First-principles data

1. rhombohedral Tl4CaO3 (thallium calcium oxide) [#166]: r2SCAN meta-GGA compression modulus 27 GPa
2. orthorhombic AlIr2V3O12 (aluminum iridium vanadium oxide) [#44]: r²SCAN+U compression modulus 113 GPa
3. orthorhombic ordered CsSb0.5As0.5 [#19]: r²SCAN+rVV10 compression modulus 13 GPa
4. orthorhombic intermetallic TbReCo [#63]: r2SCAN meta-GGA compression modulus 144 GPa
5. monoclinic Ta2Mo2O11 (tantalum molybdenum oxide) [#12]: r2SCAN meta-GGA compression modulus 62 GPa
6. tetragonal LiBaTe2 (lithium barium telluride) [#129]: r²SCAN+rVV10 compression modulus 32 GPa
7. orthorhombic MgFeF4 (magnesium iron fluoride) [#65]: r²SCAN+U compression modulus 109 GPa
8. trigonal TmMgAgAs2 (thulium magnesium silver arsenide) [#156]: r²SCAN+rVV10 compression modulus 80 GPa
9. tetragonal Ca2In13Sb (calcium indium antimonide) [#123]: r²SCAN+rVV10 compression modulus 44 GPa
10. cubic AlSb (aluminum antimonide) [#223]: r2SCAN meta-GGA compression modulus 42 GPa [measured: AlSb (F-43m): bulk modulus 58.2 GPa]
11. Ca3AlGeTe2 [R3m]: r²SCAN+rVV10 compression modulus 47 GPa
12. Pb6TiO8 [P21]: r2SCAN meta-GGA compression modulus 21 GPa
13. monoclinic K2Na2Sr2Hg2BiSbAs2 [#6]: r2SCAN meta-GGA compression modulus 23 GPa
14. trigonal Mg8Ni3O12 (magnesium nickel oxide) [#151]: r²SCAN+U compression modulus 157 GPa
15. orthorhombic PbF2: r²SCAN+rVV10 compression modulus 60 GPa [measured: bulk modulus 66 GPa (PbCl2 type)]
16. rhombohedral Li2Y2MgZr3N7 [#160]: r2SCAN meta-GGA compression modulus 174 GPa
17. orthorhombic ordered ScGa0.5Al0.5 [#38]: r2SCAN meta-GGA compression modulus 80 GPa
18. NiAu3O6 [P3121]: r²SCAN+U compression modulus 55 GPa
19. tetragonal Hg2SiSe4 [#111]: r2SCAN meta-GGA compression modulus 36 GPa
20. cubic Ba2MnTiO6 (barium manganese titanium oxide) [#225]: r²SCAN+U compression modulus 176 GPa
21. delafossite CuRhO2: r2SCAN meta-GGA compression modulus 184 GPa
22. rhombohedral Al2VS4 (aluminum vanadium sulfide) [#166]: r²SCAN+rVV10 compression modulus 42 GPa
23. cubic Cs2RbBiTe3 (cesium rubidium bismuth telluride) [#198]: r²SCAN+rVV10 compression modulus 10 GPa
24. Cs2K3O [Immm]: DFT (PBEsol) compression modulus 5 GPa
25. LiScSe2 [I41/amd], no spin: r2SCAN meta-GGA compression modulus 55 GPa
26. tetragonal ordered VGa0.5Al2.5 [#123]: r2SCAN meta-GGA compression modulus 132 GPa
27. cubic CoPTe [#198]: r2SCAN meta-GGA compression modulus 126 GPa
28. zinc-blende InP [#216]: r2SCAN meta-GGA compression modulus 68 GPa [measured: bulk modulus 71 GPa (cubic)]
29. cubic intermetallic NbV2 [#227]: DFT (PBEsol) compression modulus 199 GPa
30. Lu3Ga5O12 garnet: r2SCAN meta-GGA compression modulus 183 GPa
31. CsPt10As3 [Amm2]: r2SCAN meta-GGA compression modulus 96 GPa
32. tetragonal Cs2PbGe (cesium lead germanide) [#88]: r2SCAN meta-GGA compression modulus 12 GPa